ordered ZnSe₀.₃₇₅Te₀.₆₂₅ [Cm, monoclinic] was studied in hybrid DFT (HSE06) (remark: doubtful: it includes the strain energy of another functional's geometry), where its formation energy equals -0.7 eV per atom. Within DFT (PBEsol), HfWO4 [Cmmm] is found to have a volume of 12 Å³ per atom. Rh substituting for Sn in Sr2SnO4 [Cmce] (1 in 4) was studied in optPBE-vdW, where its net spin moment of the cell equals 1 μB and its largest spin moment on one atom equals 0.592 μB. Within DFT (PBEsol), Zn2Cd3HgS4Se2 [P1] is found to have a hole mass (harmonic mean over directions) of 0.228 m_e and an energy of mixing from Cd3Hg3S4Se2 and Zn3Cd3S4Se2 in the P1 structure of -4.314 meV/atom. Within hybrid DFT (HSE06), a (001)-oriented film of LaCoGe₂ (≈8 Å thick, Co → Ni substitution at the outermost Co sites) is found to have a density of states within about 0.2 eV of the Fermi level of 0.394 states/eV per atom. Y₂C₃N₆ [C2/m, monoclinic] was studied in DFT (PBEsol), where its static dielectric constant equals 11. ZrS₂I₂ [C2/m, monoclinic] was studied in r²SCAN+D3(BJ), where its mean electron effective mass equals 1.57 electron masses. Within DFT-LDA, N at the C position (NC) (site 1 of 4) in ordered Si₃.₅Ge₁.₅C₂ [P1, triclinic] (substituted fraction x = 1/8) is found to have a density of states within about 0.4 eV of the Fermi level of 0.166 states/eV per atom. Within AM05, Ag₂ZnZrSe₄ [Fmm2, orthorhombic] is found to have a volume of 26 Å³ per atom. Within DFT (PBEsol), neutral interstitial Al (Alᵢ) in ordered In₀.₈Al₀.₂P₀.₈Sb₀.₂ [Cm, monoclinic] (30-atom cell, μi = μi(pure element)) (remark: doubtful) is found to have a formation energy of 1.9 eV. Within DFT (PBEsol), RbAlSe₂ [Ama2, orthorhombic] is found to have a mean electron effective mass of 0.29 electron masses. In the lab, undoped LiO (P63/mmc) shows an optical gap of 3.0 eV (powder, 295 K, UV/Vis diffuse reflectance). Within HISS, Ni at the Li position (NiLi) (site 2 of 2) in Föppl-structure LiO (substituted fraction x = 1/16) (remark: doubtful) is found to have a calculated widest gap near the Fermi level of 2.914 eV.